DFT results

Calculations on alpha-BiFeO$_{3}$ with HSEsol yield a calculated widest DOS gap near the Fermi level E$_{F}$ of 3.462 eV, a calculated occupied-unoccupied gap of 3.462 eV and a largest on-site spin moment of 4.102 μ_B. In experiments on it, the ordered moment is 3.75 μB (R3c, for Fe).
Calculations on neutral P on the Ga site (site 1 of 4) in AsGa$_{4}$PSb$_{2}$ in No. 6 (32-atom cell, from the pure elements) with GGA-PBE yield an energy of formation of 1.83 eV.
With GGA-PBEsol, we obtain for GeO$_{2}$ in No. 141 a mean atomic volume of 10.5 Å3/atom. When GeO2 (P42/mnm) is measured, the volume is 9.20 Å³/atom (diffraction).
With r²SCAN, we obtain for wurtzite InN (11$\bar{2}$0) (3.6 Å film) a VBM depth below vacuum of 5.56 eV.
With GGA-PBEsol, we obtain for lacunar spinel GaSe$_{8}$Ta$_{4}$ (001) (15.5 Å film) a vacuum work function of 4.63 eV.
With PBE0@PBE, we obtain for O$_{4}$TaY in No. 4 a calculated energy gap of 5.73 eV. Experiment gives O4TaY (phase not stated) an optical gap of 5.0 eV (luminescence excitation spectrum).
Calculations on Hf2TiVO8 in P2/m with DFT-LDA yield a largest on-site spin moment of 0.976 μ_B.
Calculations on C$_{4}$MoSi$_{3}$ in No. 156 with DFT-LDA (remark: doubtful: the average over energy may be far from the value at the Fermi level itself, and can even change the other way) yield a density of states within about 0.4 eV of the Fermi energy of 0.308 states/eV per atom.
With PET-OMat-S+D3(BJ) (machine-learned potential), we obtain for AlN$_{2}$Y in No. 123 an elastic stiffness constant C$_{44}$ of 146.7 GPa.
With GGA-PBEsol, we obtain for Ca$_{3}$Sr in No. 221 (remark: doubtful: it includes the strain energy of another functional's geometry) a ΔH$_{mix}$ from the Fm$\bar{3}$m end members Sr and Ca of 13.67 meV per atom.
Calculations on C$_{2}$HfZr (110) in No. 123 (4.6 Å film) with PET-OMAD-S (machine-learned potential) yield a surface energy σ of 1.84 J m-2.
Calculations on neutral interstitial Al in AlLiO$_{2}$ in No. 92 (32-atom cell, from the pure elements) with GGA-PBEsol yield an energy of formation of 5.27 eV.